Calculated properties

monoclinic wolframite scandium orthoniobate, at the lattice parameters of YNbO4
functional: WC
calculated smallest direct gap: 2.918 eV
experimental value: unstrained ScNbO4 (monoclinic wolframite-type, P2/c): band gap = 4.8 eV (powder, UV-vis diffuse reflectance)

MnTiSr2O6 [P4/mmm, #123]
functional: DFT (LDA)
remark: not the ground state
largest spin moment on one atom: 2.500 μB

GaAsP2, sheet, uniaxial strain of -0.75% parallel to the shortest primitive vector
functional: DFT-r2SCAN
calculated smallest direct gap: 0.510 eV

NbP4 [P4/mmm]
functional: DFT-PBE
volume: 16.8 Å³/atom

Al3Ag2 [P-3m1, #164]
functional: EAM (force field)
remark: without LO-TO splitting
top optical phonon: 258 cm-1

ordered AlAs0.5Sb0.5 [P3m1, #156], +2% axial strain in the [1-100] direction
functional: PBE+D3
mean electron mass: 0.20 m_e

SnCdCu2 [P-6m2, #187], +2.4% biaxial strain parallel to (11-20)
functional: DFT-PBE
density of states within about 0.2 eV of the Fermi level: 0.459 states/eV per atom
mean Fermi velocity: 9.509 10⁵ m/s
mean in-plane stress, positive in tension: 0.842 GPa

ordered Cd0.8Hg0.2Se [I-4m2, #119]
functional: PET-MAD-S 1.6 (machine-learned potential)
energy of formation: -0.66 eV/atom

tetrabromostannane (SnBr4) [P-43m, #215]
functional: PET-OMat-S+D3(BJ) (machine-learned potential)
volume: 37.0 Å³/atom
experimental value: SnBr4 (P21/c): volume = 38.96 Å³/atom (diffraction)

RuZnP2 [R3m, #160], +1.6% biaxial strain parallel to (0001)
functional: PET-OMat-S (machine-learned potential)
volume: 19.3 Å³/atom

Co9NbTaTi [Amm2, #38], +2% axial strain in the [100] direction
functional: DFT-PBE
lattice constant a: 3.692 Å
lattice constant b: 5.098 Å
lattice constant c: 15.29 Å
mean distance to the nearest neighbour: 2.530 Å
shortest distance from Co to its first shell of neighbours: 2.508 Å
longest distance from Co to its first shell of neighbours: 2.597 Å

phosphorus(V) sulfide (P2S5) [Fdd2, #43]
functional: SevenNet-l3i5+D3(BJ) (machine-learned potential)
remark: without LO-TO splitting
top optical phonon: 792 cm-1

CdGeO2 [P4mm, #99]
functional: r2SCAN+rVV10
mean electron mass: 0.45 m_e

thallium bismuth ditelluride (TlBiTe2) [R-3m, #166]
functional: HSE06@PBE
calculated band gap: 0.72 eV

ordered VW0.5Mo0.5S4 [P-6m2, #187]
functional: DFT-r2SCAN
remark: doubtful: it includes the strain energy of another functional's geometry
energy of formation: -1.01 eV/atom

ordered Zr1.5Ti0.5NbN3 [Pm, #6], +2% axial strain in the [100] direction
functional: PET-OMAD-S (machine-learned potential)
energy relative to the unstrained cell: 3.614 meV/atom
uniaxial stress, positive in tension: 5.204 GPa